compound; symmetry; functional; remark; result; measured
cubic SrHfF6; Fm-3m; mBEEF; -; ΔHf -4.16 eV atom⁻¹; -
monoclinic ordered In0.25Ga0.5Al0.25As0.75P0.25; Cm; GGA-PBEsol; doubtful; "⟨ε∞⟩ 12.29; directionally averaged long-wavelength refractive index 3.506"; -
cubic NbV3Fe4Sb4; P-43m; r2SCAN+rVV10; doubtful: it includes the strain energy of another functional's geometry; mixing enthalpy with respect to F-43m NbFeSb and F-43m VFeSb 12.86 meV/atom; -
ScGaCO; R-3m; GGA-PBEsol; without LO-TO splitting; maximum zone-center phonon frequency (no LO-TO splitting) 647 1/cm; -
orthorhombic CaNiZn; Imma; AM05; -; density of states N(E) averaged over approximately EF ± 0.2 eV 0.639 states/eV per atom; -
B2 CoGa; -; HSE; -; cell volume per atom 11.4 Å3/atom; volume 11.98 Å³/atom (diffraction)
tetragonal TiPtPd2; P4/mmm; vdW-DF2; -; lowest zone-centre optic mode frequency (negative when imaginary) 91.88 1/cm; -
rhombohedral SrMgCu2; R-3m; MACE-MPA-0 (machine-learned potential); -; cell volume per atom 23.7 Å3/atom; -